Ge$_2$BiSbTe$_5$ (#160), (0001) plane strained biaxially by -1% by rev-vdW-DF2 → cell volume per atom 30.9 Å³/atom
ordered Mg$_{0.5}$Zn$_{0.5}$Te (#8) by r²SCAN (remark: doubtful: it includes the strain energy of another functional's geometry) → E$_{rel}$ (reference: Cm ordering, 58% unlike pairs) 7.007 meV per atom
ordered In$_{0.5}$Ga$_{0.5}$Se, 2D sheet, biaxially strained in plane by +1.5% by GGA-PBE (remark: doubtful) → EA 4.79 eV
rutile ZnF$_2$ (#136) by LDA → effective mass of electrons 0.42 mₑ
Al4InN5 (R-3m) by r²SCAN → effective mass of electrons 0.54 mₑ
RuVO$_4$ (#14), (001) plane strained biaxially by -2% by PET-OMAD-S (machine-learned potential) → strain energy per atom 10.99 meV per atom, mean in-plane stress (negative in compression) -9.199 GPa
PbSrSn$_2$O$_6$ (#225) by GGA-PBE → ρ 7.485 g/cm^3, mean distance to the closest neighbouring atom 2.228 Å, a 8.230 Å, closest interatomic contact involving lead 2.910 Å
ordered PbS$_{0.125}$Se$_{0.875}$ (#47) by LDA → lowest ω$_{opt}$(Γ) (< 0 if imaginary) 29.37 cm⁻¹
TaNiAl$_2$ (#139) by r²SCAN → average DOS within approximately ±0.2 eV of the Fermi level 0.823 states/eV per atom, ⟨v$_F$⟩ 2.690 10⁵ m/s
KTlBr$_2$ (#164) by GGA-PBE → elastic stiffness coefficient c$_{13}$ 10.62 GPa, elastic stiffness coefficient c$_{33}$ 27.28 GPa, elastic stiffness coefficient c$_{44}$ 8.74 GPa, polycrystalline Poisson's ratio ν (Hill average) 0.308, polycrystalline longitudinal sound velocity 2.309 km/s, polycrystalline shear wave velocity 1.215 km/s
Ti$_2$AlN MAX phase, (0001) plane strained biaxially by -1.6% by GGA-PBE → a 2.947 Å, unit cell dimension c 13.77 Å, ρ 4.384 g/cm^3, mean distance to the closest neighbouring atom 2.260 Å, shortest bond length from N to its first coordination sphere 2.070 Å, longest N–X distance (X = first-shell neighbor) 2.070 Å; vs experiment: unstrained Ti2AlN (P63/mmc): a = 2.989, c = 13.615 Å (powder, XRD); unstrained Ti2AlN (hexagonal H phase, P63/mmc): density = 4.31 g/cm³ (298 K, calculated from lattice parameters)
CoPt$_2$Ni$_9$ (#123) by GGA-PBEsol → ρ 12.03 g/cm^3, mean distance to the closest neighbouring atom 2.478 Å, a 3.563 Å, unit cell dimension c 10.63 Å, average nearest-neighbor distance at the 12-coordinate Co site 2.464 Å
ZrTa2WC4 (Cmmm) by r²SCAN → average DOS within approximately ±0.2 eV of the Fermi level 0.284 states/eV per atom
cubic SrZrO$_3$, at a pressure of 7.5 GPa by LAK → effective mass of electrons 0.51 mₑ
wurtzite ZnTe, (0001) plane strained biaxially by -0.5% by PBE+D3(BJ) → cell volume per atom 28.0 Å³/atom; vs experiment: unstrained ZnTe (P63mc): volume = 27.59 Å³/atom (diffraction)
ordered Si$_{0.5}$Ge$_{0.5}$ (#166), (10$\bar{1}$0) plane strained biaxially by +1% by LDA (remark: without LO-TO splitting) → highest phonon wavenumber at q = 0 (without LO–TO splitting) 482 cm⁻¹; vs experiment: Si0.5Ge0.5 (diamond-type random alloy, Fd-3m): highest zone-centre phonon = 490 cm⁻¹ (film, 300 K, Raman scattering)
ordered In$_{0.75}$Ga$_{0.25}$N (#156), under uniaxial strain of +1.6% in the [0001] direction by LAK → cell volume per atom 15.2 Å³/atom
Sr$_2$ZrTiO$_6$ (#99) by HSE06 → calculated E$_g$ 3.44 eV
Pb$_2$LaPS$_6$ (#12) by LDA (remark: doubtful: the average over energy may be far from the value at the Fermi level itself, and can even change the other way) → average DOS within approximately ±0.2 eV of the Fermi level 0.223 states/eV per atom
PtBi (#221) by LDA (remark: doubtful) → ⟨v$_F$⟩ 9.763 10⁵ m/s
CaIrO3 (Cmcm) by GGA-PBE → average DOS within approximately ±0.2 eV of the Fermi level 0.674 states/eV per atom, largest single-site spin moment (m$_{max}$) 0.000 μB
rock-salt YN (Fm-3m), +1.6% uniaxial strain along [110] by PET-OMat-S+D3(BJ) (machine-learned potential) (remark: without LO-TO splitting) → highest phonon wavenumber at q = 0 (without LO–TO splitting) 210 cm⁻¹
NiAs-type AuSn, [0001]–[11$\bar{2}$0] shear strain: +1.5% by GGA-PBEsol → mean distance to the closest neighbouring atom 2.808 Å, shortest bond length from Au to its first coordination sphere 2.770 Å, longest Au–X distance (X = first-shell neighbor) 2.877 Å
LaAlO$_3$ (#140) by r²SCAN → cell volume per atom 10.9 Å³/atom; vs experiment: LaAlO3 (Pm-3m): volume = 11.11 Å³/atom (diffraction)